First-principles data

Calculations on Cd4 Hg1 S1 Te4 in R3m with r2SCAN+D3(BJ) yield a calculated band gap of 0.3 eV.

In the lab, GaAl3N4 (alloy, P63mc) shows a band gap of 5.2 eV (film, doped, 295 K, photoluminescence). With HSE06@PBE, we obtain for GaAl3N4 in I-42m a calculated band gap of 4.7 eV.

With HISS+SOC, we obtain for Ni1 Pt1 Se4 in C2/m a calculated band gap of 0.0 eV.

Calculations on Cd1 O2 S2 Zn3 in C2 (+1% (001) biaxial strain) with GW (G0W0@HSE06) yield a calculated band gap of 2.6 eV.